crystal & symmetry & case & theory & remark & result & experiment \\
\hline
4H-SiC & - & biaxially strained by +2% in the (11-20) plane, cell otherwise fixed & DFT-PBEsol & - & wavenumber of the lowest-lying optical phonon at the Brillouin zone centre (negative if imaginary) 187.0 cm⁻¹; average ε∞ 7.330 & unstrained SiC (4H, P63mc): electronic permittivity = 6.56 (in the basal plane) \\
tetragonal perovskite SrHfO3 & - & uniaxial strain ε = +2.25% along [100] & DFT (LDA) & - & calculated smallest direct gap 3.827 eV & SrHfO3 (Pnma): band gap = 6.1 eV (film, spectroscopic ellipsometry) \\
HfSnS4 & Pmmn & - & DFT-PBEsol & doubtful & electron effective mass 0.28 mₑ & - \\
HgZnSSe & R3m & - & CHGNet 0.3.0 (machine-learned potential) & without LO-TO splitting & highest phonon wavenumber at q = 0 (without LO–TO splitting) 226 cm⁻¹ & - \\
CuPt-ordered InGaP2 & R3m & - & RPBE & - & calculated energy band gap 0.51 eV & band gap = 1.85 eV (CuPt-ordered, 298 K, ordered alloy, smallest gap observed) \\
Ge2S3Se & - & sheet & DFT-PBEsol & - & mean nearest-neighbor separation 2.425 Å; thickness excluding van der Waals radii 2.927 Å; lattice parameter a 3.437 Å; unit-cell edge length b 5.954 Å; average distance from the Ge site to its 6 nearest neighbors 2.440 Å & - \\
PbSiGe2 & P-4m2 & -0.5% uniaxial strain along [110] & DFT-PBEsol & - & lattice parameter a 4.140 Å; lattice parameter c 6.024 Å; mass density 6.120 g/cm3; mean nearest-neighbor separation 2.507 Å; minimum first-shell distance around Ge 2.449 Å; d_max from Ge to its first coordination shell 2.681 Å & - \\
HfWN2 & P-6m2 & uniaxial strain ε = +3% along [1-100] & DFT-r2SCAN & - & D(E) averaged from about 0.2 eV below to about 0.2 eV above EF 0.316 states/eV per atom; strain energy per atom 6.288 meV per atom; σ (uniaxial, tension positive) 5.718 GPa & - \\
AuInTe2 & P3m1 & - & AM05 & - & calculated energy band gap 0.00 eV & - \\
BaBrI & F-43m & at 8 GPa & DFT-r2SCAN & - & atomic volume 35.5 Å^3/atom & - \\
Zn3STe2 & C222 & under biaxial strain of +1.2% in the (001) plane & Stillinger-Weber (force field) & - & strain energy per atom 2.246 meV per atom; average in-plane stress (tensile positive) 1.151 GPa & - \\
EuB6 & Pm-3m & - & PET-OMat-S (machine-learned potential) & - & atomic volume 10.3 Å^3/atom & volume = 10.51 Å³/atom (diffraction) \\
ZnCd2Hg3S3Te3 & Cm & - & DFT-r2SCAN & - & heat of formation -0.40 eV per atom & - \\
SnSSe & P63mc & - & DFT-r2SCAN & - & D(E) averaged from about 0.2 eV below to about 0.2 eV above EF 0.337 states/eV per atom & - \\
In2GaAlSbAs3 & Pmm2 & uniaxial strain ε = -2% along [010] & DFT-PBEsol & - & d_max from Sb to its first coordination shell 2.753 Å; mean lateral strain ε_lat 0.534 % & - \\
CdAl3 & P-6m2 & - & DFT-PBEsol & - & lattice parameter a 2.923 Å; lattice parameter c 9.524 Å; mass density 4.556 g/cm3; mean nearest-neighbor separation 2.846 Å & - \\
Pd3Ir & C2/c & - & PET-OMat-S (machine-learned potential) & - & wavenumber of the lowest-lying optical phonon at the Brillouin zone centre (negative if imaginary) 99.28 cm⁻¹ & - \\
Sc3InAl2N6 & P4mm & under biaxial strain of +1.6% in the (001) plane & DFT-PBE & - & strain energy per atom 5.601 meV per atom; average in-plane stress (tensile positive) 4.949 GPa & - \\
HfSnZr2Te8 & - & sheet & DFT-PBEsol & - & calculated energy band gap 0.00 eV & - \\
HfTi2MoSi8 & Pm & - & DFT-r2SCAN & - & D(E) averaged from about 0.4 eV below to about 0.4 eV above EF 0.401 states/eV per atom & - \\
Zr3TaAl2C2 & P3m1 & uniaxial strain ε = +0.75% along [0001] & CHGNet 0.3.0 (machine-learned potential) & - & strain energy per atom 0.297 meV per atom; σ (uniaxial, tension positive) 0.778 GPa & - \\
Pt2Cu3 & R-3m & under biaxial strain of +1% in the (11-20) plane & DFT-PBEsol & - & D(E) averaged from about 0.2 eV below to about 0.2 eV above EF 0.487 states/eV per atom & - \\
Pb2OF5 & C2/m & - & SevenNet-l3i5 (machine-learned potential) & - & wavenumber of the lowest-lying optical phonon at the Brillouin zone centre (negative if imaginary) 38.01 cm⁻¹ & - \\
cubic InN & - & - & MACE-MPA-0 (machine-learned potential) & - & atomic volume 16.2 Å^3/atom & InN (P63mc): volume = 15.39 Å³/atom (diffraction) \\